Computed values

VFe2O4F (I41/amd, tetragonal)
functional: r2SCAN+U
formation energy: -2.12 eV/atom

VFeLi2O4 (I-4m2, tetragonal)
functional: r2SCAN+U
formation energy: -2.20 eV/atom

KSb (P21/c, monoclinic)
functional: r2SCAN+rVV10
formation energy: -0.57 eV/atom
experimental value: formation enthalpy -83 kJ/mol (298 K, thermochemical tables)

germanium diselenide (C2/m, monoclinic)
functional: r2SCAN+rVV10
formation energy: -0.29 eV/atom
experimental value: GeSe2 (P21/c): formation enthalpy -102 kJ/mol (by combustion calorimetry in fluorine)

copper(II) hexafluorotitanate (P-1, triclinic)
functional: r2SCAN+U
formation energy: -2.97 eV/atom

Pd2O5S (P222, orthorhombic)
functional: r2SCAN+rVV10
formation energy: -0.94 eV/atom

Hf3O4H4 (Pmmn, orthorhombic)
functional: r2SCAN
formation energy: -2.16 eV/atom

PdTe4 (P1, triclinic)
functional: r2SCAN+rVV10
formation energy: -0.16 eV/atom

YAuF6 (P422)
functional: r2SCAN
formation energy: -2.74 eV/atom

zirconia (P42/nmc, tetragonal)
functional: r2SCAN
formation energy: -3.71 eV/atom
experimental value: ZrO2 (phase not stated): formation enthalpy -1097 kJ/mol (298 K)

MgSc5Si (C2/m, monoclinic)
functional: r2SCAN
formation energy: -0.27 eV/atom

Nb2SnO5 (Pc, monoclinic)
functional: r2SCAN+rVV10
formation energy: -2.51 eV/atom

MoTa4C4 (P4/nmm, tetragonal)
functional: r2SCAN
formation energy: -0.63 eV/atom

TiSnWO7 (Cm)
functional: r2SCAN+rVV10
formation energy: -2.39 eV/atom

SnNi9 (P4/m, tetragonal)
functional: r2SCAN
formation energy: 0.00 eV/atom

ReMo3O12 (P1, triclinic)
functional: r2SCAN+U
formation energy: -1.88 eV/atom

MoAu2CO6 (P-1, triclinic)
functional: r2SCAN+rVV10
formation energy: -1.21 eV/atom

YPSe3 (Pna21, orthorhombic)
functional: r2SCAN+rVV10
formation energy: -1.08 eV/atom

Al2Ge (P-4m2, tetragonal)
functional: r2SCAN
formation energy: 0.21 eV/atom

CaHg3As6O18Br2 (P-1)
functional: r2SCAN+rVV10
formation energy: -1.36 eV/atom

Cu4Si3 (Amm2, orthorhombic)
functional: r2SCAN
formation energy: 0.00 eV/atom

CuGaO5As (Pnma, orthorhombic)
functional: r2SCAN+U
formation energy: -1.50 eV/atom

Cs2TaNBr4 (P4mm)
functional: HSEsol
formation energy: -1.39 eV/atom

Rh2MgCaO5 (P2/m, monoclinic)
functional: r2SCAN
formation energy: -1.91 eV/atom

MnAg2Se3S (P63/mmc, hexagonal)
functional: r2SCAN+rVV10
formation energy: -0.17 eV/atom

Sr6Ge (Cmmm, orthorhombic)
functional: r2SCAN
formation energy: -0.20 eV/atom

AlFe3Mg11Ag11O3F39 (P1, triclinic)
functional: r2SCAN
formation energy: -2.72 eV/atom

Fe2ThGeSi (I4mm, tetragonal)
functional: r2SCAN
formation energy: -0.48 eV/atom

NiCrC (P21/m, monoclinic)
functional: r2SCAN
formation energy: 0.12 eV/atom

Ca3Nb4O12F2 (R-3m)
functional: r2SCAN
formation energy: -3.25 eV/atom

Ge2WSe7 (P2)
functional: r2SCAN+rVV10
formation energy: -0.32 eV/atom

Ir3BSb (P21/m, monoclinic)
functional: r2SCAN+rVV10
formation energy: 0.07 eV/atom